{"compound": "orthorhombic bismuth niobate", "space_group": "C2221", "method": "DFT (r2SCAN)", "modulus of rigidity (G) [GPa]": 21, "Young's modulus (Y) [GPa]": 49}
{"compound": "tetragonal lanthanum yttrium titanium nitride (La4YTi4N10)", "space_group": "I4/mmm", "method": "DFT (r2SCAN)", "modulus of rigidity (G) [GPa]": 65, "Young's modulus (Y) [GPa]": 172}
{"compound": "LiAlMo4O8", "space_group": "Pmc21", "method": "r2SCAN+U", "modulus of rigidity (G) [GPa]": 64, "Young's modulus (Y) [GPa]": 170}
{"compound": "VMn2", "space_group": "I4/mmm", "method": "DFT (r2SCAN)", "modulus of rigidity (G) [GPa]": 76, "Young's modulus (Y) [GPa]": 179}
{"compound": "monoclinic Ba2Mn2Fe7AlO16", "space_group": "P2", "method": "r2SCAN+U", "modulus of rigidity (G) [GPa]": 47, "Young's modulus (Y) [GPa]": 124}
{"compound": "CaCu5-type LaNi5", "space_group": "P6/mmm", "method": "DFT (r2SCAN)", "modulus of rigidity (G) [GPa]": 62, "Young's modulus (Y) [GPa]": 164, "measured": "shear modulus 62.34 GPa (polycrystal, 0 K, resonant ultrasound), Young's modulus 162.8 GPa (0 K, resonant ultrasound)"}
{"compound": "tetragonal barium molybdenum oxide (Ba8Mo8O23)", "space_group": "I4/mmm", "method": "DFT (r2SCAN)", "modulus of rigidity (G) [GPa]": 91, "Young's modulus (Y) [GPa]": 232}
{"compound": "BaCuO2", "space_group": "Pnma", "method": "r2SCAN+U", "modulus of rigidity (G) [GPa]": 26, "Young's modulus (Y) [GPa]": 71}
{"compound": "Ca2SiO4", "space_group": "I-42d", "method": "DFT (r2SCAN)", "modulus of rigidity (G) [GPa]": 38, "Young's modulus (Y) [GPa]": 100, "measured": "Ca2SiO4 (phase not stated): Young's modulus 140 GPa"}
{"compound": "TiMnSi", "space_group": "P-62m", "method": "DFT (r2SCAN)", "modulus of rigidity (G) [GPa]": 89, "Young's modulus (Y) [GPa]": 215}
{"compound": "orthorhombic calcium zirconium sulfide (Ca2ZrS4)", "space_group": "Cmmm", "method": "r2SCAN+rVV10", "modulus of rigidity (G) [GPa]": 34, "Young's modulus (Y) [GPa]": 83}
{"compound": "hexagonal W-Ru compound WRu3", "space_group": "P-6m2", "method": "DFT (r2SCAN)", "modulus of rigidity (G) [GPa]": 145, "Young's modulus (Y) [GPa]": 379}